Simulation summary

crystal  symmetry  system  functional  volume [Å³ per atom]  experiment
K2NaScF6  I4/mmm  -  DFT-PBE  15.9  K2NaScF6 (Fm-3m): volume 15.20 Å³/atom (diffraction)
AlBN$_2$  Amm2  -  DFT (LDA)  10.2  -
CoCuLa$_4$O$_8$  Cmmm  -  PBE+U  14.7  -
Au3Cu  Pm-3m  -  SevenNet-0 (machine-learned potential)  16.6  volume 15.76 Å³/atom (diffraction)
Al$_8$NiCuMo$_2$  P4/mmm  -  SevenNet-l3i5 (machine-learned potential)  17.5  -
GeTi$_3$O$_8$  C2  -  DFT-PBEsol  23.4  -
Zn$_2$CdMgO$_4$  P3m1  P3m1-ordered, unlike-pair fraction 40%  DFT-PBEsol  12.9  -
SrYCo4C4  F222  -  MACE-MPA-0 (machine-learned potential)  11.6  -